DFT results

According to HSE12, tetragonal MoHfSb [I4/mmm, #139] has a density of states within about 0.4 eV of the Fermi level of 0.154 states/eV per atom.
According to PBEsol, orthorhombic Cu5Pd4 (001) [Immm, #71] (film thickness 10.6 Å) has a surface energy of 1.91 J/m².
At the PBEsol level, WP [P-6m2] shows a bulk modulus of 259 GPa.
At the BEEF-vdW level, the (001) surface of Hf2IrPd [C2/m] (19.9 Å film) shows a density of states within about 0.2 eV of the Fermi level of 0.678 states/eV per atom.
At the r2SCAN level, Fe substituting for Ga (site 2 of 2) in InGaBAs3 [P1] (1 in 4) shows a lattice constant a of 3.817 Å, a lattice constant b of 6.778 Å, a lattice constant c of 10.35 Å, a mean distance from the doped site to its 4 nearest neighbours of 2.386 Å and a change in volume per atom of -1.585 %.
At the PBEsol level, tetragonal Ga2Ni5Sb (100) [I4/mmm, #139] (film thickness 7.5 Å) shows a surface energy of 1.65 J/m².
According to SevenNet-0 (machine-learned potential), a neutral Se vacancy (V_{Se}) (site 3 of 7) in monoclinic Mo3TaSe7Te [Cm, #8] (relative to the pure elements, supercell of 24 atoms) (remark: doubtful: it includes the strain energy of another functional's geometry) has a formation energy of 2.20 eV.
According to OFR2, Pt substituting for Au in Pd5Au2Cu [I4/mmm] (12.5% Pt) has a density of states within about 0.4 eV of the Fermi level of 1.141 states/eV per atom.
At the PBEsol level, a Li atom occupying an Au lattice site (Li_{Au}) (site 2 of 2) in hexagonal AgAu6Mg [P-6m2, #187] (site fraction 1/18) shows a density of states within about 0.4 eV of the Fermi level of 0.294 states/eV per atom.
At the CAM-B3LYP level, Ge substituting for Si (site 4 of 4) in PtSi4P4 [P1] (1 in 16) (remark: doubtful: the cell isn't fully relaxed) shows a theoretical widest gap near the Fermi level of 2.915 eV and a theoretical gap between filled and empty levels of 2.915 eV.
According to r2SCAN, a Li atom occupying an Ag lattice site (Li_{Ag}) (site 3 of 5) in trigonal Sn2Ag5Pd [P3m1, #156] (x_Li = 20%) has a lattice constant a of 3.107 Å, a lattice constant c of 18.05 Å, a mean distance from the doped site to its 12 nearest neighbours of 2.993 Å and a change in volume per atom of -1.107 %.
At the PBEsol level, the (010) surface of Cu2SnS3 [Imm2] (22.8 Å film) shows a surface energy of 0.37 J/m².
At the r2SCAN level, orthorhombic MnSbS2Cl [Pnma, #62] (remark: not the ground state) shows a largest spin moment on one atom of 4.494 μB.
According to r2SCAN, hexagonal Ga3FeMg2 (10-10) [P63/mmc, #194] (film thickness 4.5 Å) has a theoretical band gap of 0.00 eV.
At the PBEsol level, monoclinic MgLiKO2 (100) [C2/m, #12] (film thickness 9.3 Å) shows an ionization potential of 4.44 eV.
At the HSE06 level, trigonal Cu2Ag3Co (11-20) [P3m1, #156] (film thickness 8.2 Å) (remark: doubtful: it includes the strain energy of another functional's geometry) shows a surface energy of 0.98 J/m².
At the PBEsol+SOC level, a neutral Cl vacancy (V_{Cl}) in cubic AgLuCs2Cl6 [Fm-3m, #225] (cell size N_atoms = 40) shows a net spin moment of the cell of 0.999 μB, a largest spin moment on one atom of 0.236 μB and a largest orbital moment on one atom, in size of 0.001 μB.
According to HSE12, the (100) surface of In8Sn3 [C2/m] (15.3 Å film) has a theoretical band gap of 0.00 eV.
At the PBEsol level, Si substituting for Al (next to 7 Ag and 5 Al) in Ag5Al7 [P2/m] (1 in 14) shows a substitution energy of 0.53 eV.
At the HSE06 level, a (010) film of Ba3SnCl2 (about 10 Å thick (on the ordered crystal's own axes), with Pb for the outermost Ba) shows a theoretical band gap of 0.00 eV.
According to r2SCAN, orthorhombic PtRhW (100) [Imm2, #44] (film thickness 6.8 Å) has a surface energy of 2.82 J/m².
At the r2SCAN+rVV10 level, trigonal BiCoRbCl6 (11-20) [P312, #149] (film thickness 13.4 Å) shows a largest spin moment on one atom of 2.648 μB.
At the PET-OMat-S (machine-learned potential) level, tetragonal Ru2CoIr12 [I4/m, #87] shows a bulk modulus of 317 GPa.
At the r2SCAN level, neutral antisite Sc on the Ga sublattice (Sc_{Ga}) in trigonal Ga3PdRh2Sc3 [P31m, #157] (cell size N_atoms = 27) shows a mean outward shift of the defect site's first shell of neighbours of 0.106 Å and a largest shift of a host atom of 0.357 Å.
According to HSE06, Mg5S4Se [I4/mmm] has a theoretical widest gap near the Fermi level of 3.523 eV and a theoretical gap between filled and empty levels of 3.523 eV.
In the lab, bulk In5Ti2 (P4/mbm) shows a band gap of 0 eV (metallic, no gap). At the HSE06 level, tetragonal In5Ti2 (100) [P4/mbm, #127] (film thickness 9.9 Å) shows a theoretical band gap of 0.00 eV.
According to r2SCAN, hexagonal Cu3Ti2Si (10-10) [P63/mmc, #194] (film thickness 4.2 Å) (remark: doubtful: the result may have an error that comes from the set-up or the analysis) has a largest spin moment on one atom of 1.259 μB.
At the LDA level, cubic CuZr4Se4S4 (001) [F-43m, #216] (film thickness 15.6 Å) shows a theoretical band gap of 0.00 eV.
At the HSE06 level, rhombohedral PdIr2Cr (11-20) [R-3m, #166] (film thickness 8.0 Å) shows a density of states within about 0.2 eV of the Fermi level of 0.537 states/eV per atom.
According to PBEsol, C14 CeOs2 [P63/mmc] has a formation energy of -0.17 eV per atom.
At the HSE06 level, the (10-10) surface of Y3MnAl3Ge2 [P-62m] (11.9 Å film) (remark: not the ground state) shows a net magnetic moment of 0.36 μB per atom.
According to AM05, a Sc atom occupying a Mg lattice site (Sc_{Mg}) in orthorhombic Pt3MgO6 [Cmmm, #65] (site fraction 1/4) (remark: doubtful) has a net spin moment of the cell of 0.002 μB and a largest spin moment on one atom of 0.000 μB.